DFT results

| crystal | symmetry | theory | remark | result | experimental value |
|---|---|---|---|---|---|
| Cu | - | DFT-PBEsol | - | electronic density of states near the Fermi level (within about 0.2 eV) 0.296 states/eV per atom; mean Fermi velocity ⟨v_F⟩ 10.96 10⁵ m/s; Voigt–Reuss–Hill shear modulus 58.55 GPa; polycrystalline Young's modulus (Hill) 157.0 GPa; elastic stiffness coefficient c11 204.3 GPa; elastic stiffness coefficient c12 144.6 GPa | shear modulus 48.3 GPa (293 K, isotropic aggregate), Young's modulus 117 GPa (bulk material), C11 170 GPa (single crystal, 300 K, ultrasonic pulse-echo), C12 121 GPa (single crystal, 300 K) |
| Rb3YBr6 | R-3, #148 | DFT-r2SCAN | doubtful | hole effective mass m_h* harmonically averaged over directions 5.242 m0 | - |
| Ba2Sr2AsBiO | Imm2, #44 | HISS | - | speed of sound (longitudinal, polycrystalline) 3.614 km s⁻¹; v_t (polycrystal) 2.099 km s⁻¹; Debye temperature from elastic constants 217.0 K | - |
| Rb2HfF4Cl2 | C2/m | DFT (LDA) | - | formation energy from the elements -3.14 eV per atom | - |